First-principles data

trigonal rubidium potassium palladium carbide (RbK₃Pd₂C₄) (No. 156) was studied in r2SCAN+rVV10, where its net spin moment equals 0.0 μB/atom. In experiments on CrCl3 (R-3), the saturation moment per atom is 0.72 μB (in a saturating field, magnetometry). Within r²SCAN, BiI3-type chromium trichloride (remark: the magnetic order is undecided) is found to have a net spin moment of 0.8 μB/atom. Within r²SCAN, tetragonal calcium cadmium sulfide (CaCdS₂) (No. 123) is found to have a net spin moment of 0.0 μB/atom. In experiments on CuFe2O4 (inverse spinel), the saturation moment per atom is 0.186 μB (0 K). Within r2SCAN+rVV10, CuFe2O4 (C2/c) is found to have a net spin moment of 0.1 μB/atom. hexagonal intermetallic TiPtGa (No. 194) was studied in r2SCAN+rVV10, where its net spin moment equals 0.0 μB/atom. MgH2F4 (P21/c) was studied in rev-vdW-DF2, where its net spin moment equals 0.0 μB/atom. Within GGA-PBE, rhombohedral hafnium tungsten carbide (HfWC₂) (No. 166) is found to have a net spin moment of 0.0 μB/atom. Within r2SCAN+U+rVV10, monoclinic Ca₂MnSbO₆ (No. 14) is found to have a net spin moment of 0.0 μB/atom. Within HSE, trigonal potassium hafnium oxide (K₄Hf₅O₁₂) (No. 164) is found to have a net spin moment of 0.0 μB/atom. Within GGA-PBE, Pb3(PO4)2 (Cm) is found to have a net spin moment of 0.0 μB/atom. Within r²SCAN, rhombohedral intermetallic Sr₃Pt₁₈Au₄ (No. 166) is found to have a net spin moment of 0.0 μB/atom. Within r²SCAN, monoclinic lanthanum cobalt iridium boride (LaCoIr₃B₄) (No. 3) is found to have a net spin moment of 0.0 μB/atom. Within r2SCAN+rVV10, monoclinic cesium niobium molybdenum sulfide (CsNbMo₂S₃) (No. 11) is found to have a net spin moment of 0.0 μB/atom. triclinic K₃NiO₂(O₂) (No. 2) was studied in r2SCAN+U, where its net spin moment equals 0.1 μB/atom. Within GGA-PBE, orthorhombic cesium gadolinium zinc telluride (CsGdZnTe₃) (No. 63) is found to have a net spin moment of 0.0 μB/atom. trigonal mercury platinum sulfide (HgPt₂S₃) (No. 164) was studied in r²SCAN, where its net spin moment equals 0.0 μB/atom. hexagonal LaThOF₅ (No. 187) was studied in r²SCAN, where its net spin moment equals 0.0 μB/atom. Within r2SCAN+rVV10, rhombohedral hafnium tin oxide (HfSnO₃) (No. 160) is found to have a net spin moment of 0.0 μB/atom. Within r²SCAN, tetragonal cesium scandium fluoride (CsScF₄) (No. 123) is found to have a net spin moment of 0.0 μB/atom. trigonal Fr₃Ra₂SbBr₄ (No. 164) was studied in r2SCAN+rVV10, where its net spin moment equals 0.0 μB/atom. Within r²SCAN, trigonal YAlTeO₆ (No. 149) is found to have a net spin moment of 0.0 μB/atom. Within GGA-PBE, trigonal Cs₂PoO₃ (No. 147) is found to have a net spin moment of 0.0 μB/atom. Within r²SCAN, Rb3Cd2As2F13 (C2/m) is found to have a net spin moment of 0.0 μB/atom. orthorhombic sodium molybdenum oxide (NaMo₂O₄) (No. 62) was studied in r2SCAN+rVV10, where its net spin moment equals 0.0 μB/atom.